Compound; Space group; Case; Functional; Remark; Result; experiment
MgCuVO4; Cmcm; Cl substituting for O (4-fold site), 1 in 16; r2SCAN+rVV10; -; "net spin moment of the cell 1 μB; largest spin moment on one atom 0.750 μB"; -
AgPt8; P-31m; (0001) facet, thickness t = 6.8 Å; LDA; doubtful: it includes the strain energy of another functional's geometry; surface energy 2.0 J/m2; -
AuBr2Li; R-3m; -; PBEsol; -; hole mass (harmonic mean over directions) 1.199 m_e; -
CaScMg4Cu4; P-1; -; BEEF-vdW; -; formation energy -0.1 eV/atom; -
L21 AlFe2Mn; -; -; PBEsol; not the ground state; magnetic moment 0.5 μB/atom; saturation moment per atom = 0.395 μB (magnetization)
O4SbSc; I4_1md; Sn at the Sb position (SnSb), sublattice concentration 1/4; DD-RSH-CAM; doubtful; calculated widest gap near the Fermi level 2.062 eV; -
ordered CdS0.5Te0.5; Pmc2_1; (010) facet, thickness t = 15.0 Å; HSE06; -; calculated smallest direct gap 1.513 eV; -
AsCu4; I4/m; (110) facet, thickness t = 4.1 Å; r2SCAN; -; density of states within about 0.2 eV of the Fermi level 0.539 states/eV per atom; -
MgZn3Si2O8; Imm2; neutral Zn vacancy (4-fold site), 28-atom cell, from the pure elements; HSE06; doubtful: it includes the strain energy of another functional's geometry; formation energy 6.4 eV; -
ZnGaSnSb3; Imm2; -; AM05; -; density of states within about 0.4 eV of the Fermi level 0.106 states/eV per atom; -
BaCd6N6Sr2; P-31m; -; PBEsol; -; energy of mixing from SrCd2N2 and BaCd2N2 in the P-3m1 structure 7.631 meV/atom; -
CoGaMnPt; -; (110)-oriented slab, thickness: approx. 8 Å; PBEsol; -; "lattice constant a 4.189 Å; lattice constant b 5.924 Å; mean distance to the nearest neighbour 2.499 Å; height between the outermost atoms 6.559 Å"; -
AlIn2N7Sc4; Cm; -; r2SCAN; -; "lattice constant a 13.86 Å; lattice constant b 3.183 Å; lattice constant c 7.772 Å"; -
AlGaTi; I4_1/amd; -; HSE06; -; density of states within about 0.4 eV of the Fermi level 0.324 states/eV per atom; -
Cd3Hg3S2Se4; P1; -; SCAN+rVV10; doubtful: it includes the strain energy of another functional's geometry; energy of mixing from Cd3SSe2 and Hg3SSe2 in the Cc structure 1.247 meV/atom; -
PdScSi; Pnma; (001) facet, thickness t = 14.9 Å; PBEsol; -; work function 3.5 eV; -
MgZrPdCu; F-43m; (110) surface, 6.8 Å film; r2SCAN+SOC; -; work function 3.8 eV; -
AuBiK2; Cmcm; Si at the Bi position (SiBi), sublattice concentration 1/8; PBEsol; -; "net spin moment of the cell 1 μB; largest spin moment on one atom 0.177 μB"; -
Al3Sc2Zn; P6_3/mmc; -; MACE-MPA-0 (machine-learned potential); -; "elastic constant C44 61.91 GPa; Poisson's ratio (Hill average) 0.214; longitudinal speed of sound in a polycrystal 6.966 km/s; transverse speed of sound in a polycrystal 4.201 km/s; elastic Debye temperature 529.1 K"; -
Ba3Ga2Zn4; C2/m; -; HSE03; -; density of states within about 0.4 eV of the Fermi level 0.677 states/eV per atom; -
ordered In0.8Al0.2Sb; I-4m2; (100) facet, thickness t = 9.1 Å; HSE06; -; calculated smallest direct gap 1.302 eV; -
Ag2Pt3; R-3m; -; EAM (force field); -; "elastic constant C44 41.04 GPa; Poisson's ratio (Hill average) 0.371; longitudinal speed of sound in a polycrystal 3.874 km/s; transverse speed of sound in a polycrystal 1.755 km/s; elastic Debye temperature 237.2 K"; -
GeHf2; I4/mcm; Pb at the Ge position (PbGe), sublattice concentration 1/8; vdW-DF3-opt1; -; density of states within about 0.4 eV of the Fermi level 0.465 states/eV per atom; -
Mg2Ga; P63/mmc; (0001) surface, 21.6 Å film; PBEsol; -; work function 3.8 eV; -